compound  symmetry  system  theory  remark  result  measured
1T-NbS2  P-3m1  -  PBE+D3(BJ)  -  density of electronic states g(E) within roughly 0.2 eV on either side of the Fermi level 0.548 states/eV per atom; mean Fermi speed 4.778 10⁵ m/s; G_VRH 40.75 GPa; VRH-averaged elastic modulus E 96.83 GPa; elastic modulus C11 173.9 GPa; elastic modulus C12 33.10 GPa  -
lead zirconium titanium oxide (Pb3ZrTi2O9)  #6  -0.8% biaxial strain parallel to (010)  SevenNet-l3i5+D3(BJ) (machine-learned potential)  -  atomic volume 13.4 Å^3/atom  -
ordered Ge0.5SiSn0.5C  #44  uniaxial ε_[010] = +1%, ε_⊥ = 0  r2SCAN  -  density of electronic states g(E) within roughly 0.2 eV on either side of the Fermi level 0.245 states/eV per atom  -
LaScAl2O6  I-42m  at 1.5 GPa  HSE06+D3(BJ)-ATM  -  computed min. direct gap 4.661 eV  -
gallium aluminum nitride (Ga5AlN6)  #8  -1.5% biaxial strain parallel to (001)  PBE  -  a-axis length 11.63 Å; b 3.155 Å; unit-cell edge length c 7.683 Å; calculated density 5.606 g/cc; average nearest-neighbor distance 1.933 Å; minimum first-shell coordination distance d_min of Al 1.903 Å  -
F1 P1 Sn1 Zn1  #123  -  PBE  -  atomic volume 19.6 Å^3/atom  -
rock-salt ScN  #225  -0.75% biaxial strain parallel to (001)  PBEsol  -  atomic volume 11.0 Å^3/atom  unstrained ScN (Fm-3m): volume = 10.94 Å³/atom (diffraction)
titanium gallium boride (Ti2GaB)  #194  lattice parameters set to Ti2GaC values  PBEsol  -  average nearest-neighbor distance 2.290 Å; ⟨d_NN⟩ (B site, 6-fold coordination) 2.138 Å  -
ordered Cd0.5Hg0.25Zn0.25Se  #156  -  SevenNet-0 (machine-learned potential)  -  atomic volume 28.6 Å^3/atom  -
zinc indium aluminum oxide (Zn3InAlO6)  #160  uniaxially strained by -1% along [0001]  PBE  -  computed min. direct gap 1.602 eV  -
ordered Ge0.5Si0.5O2  #3  -  PBEsol  -  ⟨d_NN⟩ (Ge site, 4-fold coordination) 1.742 Å  -
Si  #194  -  PBEsol  -  calculated density 3.320 g/cc; average nearest-neighbor distance 2.688 Å; a-axis length 2.688 Å; unit-cell edge length c 8.979 Å; ⟨d_NN⟩ (Si site, 12-fold coordination) 2.709 Å  Si (diamond, Fd-3m): density = 2.329 g/cm³ (300 K)
manganese ruthenium arsenide (MnRuAs)  #189  +3% biaxial strain parallel to (0001)  SevenNet-l3i5 (machine-learned potential)  -  energy relative to the unstrained structure 15.55 meV per atom; mean biaxial stress (tension positive) 5.673 GPa  -
rutile GeO2  P42/mnm  at 6 GPa  PBEsol  -  lowest Γ-point phonon frequency excluding acoustic modes (imaginary reported as negative) 140.7 cm-1; average electronic part of the relative permittivity 4.285; polarization-averaged long-wavelength refractive index 2.070  GeO2 (P42/mnm) at ambient pressure: electronic permittivity = 4.1 (in the basal plane); GeO2 (tetragonal, rutile, P42/mnm) at ambient pressure: refractive index = 2.05
cubic CrN  -  -  r2SCAN+rVV10  not the ground state  net magnetization 1.46 μ_B/atom  -
Bi2 Ge1 Sb2 Te7  #156  -  LDA  -  ΔE_f -0.16 eV per atom  -
niobium nitride (NbN)  #225  -  LDA  -  density of electronic states g(E) within roughly 0.2 eV on either side of the Fermi level 0.471 states/eV per atom; G_VRH 142.6 GPa; VRH-averaged elastic modulus E 377.0 GPa; ΔE (vs. I41md phase) 129.3 meV per atom  shear modulus = 165 GPa (Voigt average of elastic constants measured by neutron scattering), Young's modulus = 400 GPa (sound velocity)
Y2Sc3Al2N7  R3m  -0.5% biaxial strain in the (0001) plane  PET-MAD-S 1.6+D3(BJ) (machine-learned potential)  -  energy relative to the unstrained structure 0.806 meV per atom; mean biaxial stress (tension positive) -2.378 GPa  -
BiSbSeTe2  -  sheet  rSCAN  doubtful  ionisation energy 5.42 eV  -
Ge1 Li2 O3  #36  -0.8% biaxial strain parallel to (001)  PET-MAD-S 1.6 (machine-learned potential)  -  atomic volume 10.4 Å^3/atom  unstrained Ge1 Li2 O3 (Cmc21): volume = 10.66 Å³/atom (diffraction)
Au1 Sb1 Sn2  #164  -  PET-OMat-S (machine-learned potential)  -  G_VRH 6.59 GPa; VRH-averaged elastic modulus E 18.71 GPa; elastic modulus C11 47.06 GPa; elastic modulus C12 34.64 GPa; elastic modulus C13 52.43 GPa; elastic modulus C33 74.00 GPa  -
ordered Hf1.5Zr0.5N  #38  under 20 GPa  PW91  -  computed band gap 0.00 eV  -
O6 Si2 Zr1  #5  lattice parameters set to GeSi2O6 values  PBEsol  doubtful  hole effective mass m_h* harmonically averaged over directions 2.056 mₑ  -
lutetium indium silicide (LuIn2Si)  #123  -  PBE  -  atomic volume 22.0 Å^3/atom  -
CoNiAl  Cm  -2% biaxial strain in the (001) plane  PBE  -  a-axis length 12.11 Å; b 2.729 Å; unit-cell edge length c 4.155 Å; calculated density 6.998 g/cc; average nearest-neighbor distance 2.408 Å; minimum first-shell coordination distance d_min of Co 2.380 Å  -
Bi2 S1 Te2  -  sheet, uniaxial strain of +3.6% parallel to the shortest primitive vector  PW91  -  effective mass of electrons 0.09 mₑ  -
InCl  Cmcm  +1.2% uniaxial strain along [010]  HSE06@PBE  -  computed band gap 1.24 eV  -
LiInSn2O6  R3  -  PBEsol  doubtful  hole effective mass m_h* harmonically averaged over directions 2.843 mₑ  -
ordered InP0.25As0.75  #8  -  r2SCAN  -  effective mass of electrons 0.02 mₑ  -
ordered Mo0.75W0.25S2  -  sheet, in-plane ε_xx = ε_yy = +3.2%  Stillinger-Weber (force field)  -  energy relative to the unstrained structure 22.81 meV per atom; avg. in-plane σ_2D (tension > 0) 3.740 N/m  -
Pt1 Se2 Te4 W2  #156  lattice parameters set to Cr2PtSe2Te4 values  r2SCAN  doubtful  density of electronic states g(E) within roughly 0.2 eV on either side of the Fermi level 0.333 states/eV per atom  -
ordered HfS0.5Se1.5  #156  -  PBE+D3(BJ)  -  G_VRH 27.30 GPa; VRH-averaged elastic modulus E 66.00 GPa; elastic modulus C11 127.6 GPa; elastic modulus C12 24.89 GPa; elastic modulus C13 8.96 GPa  -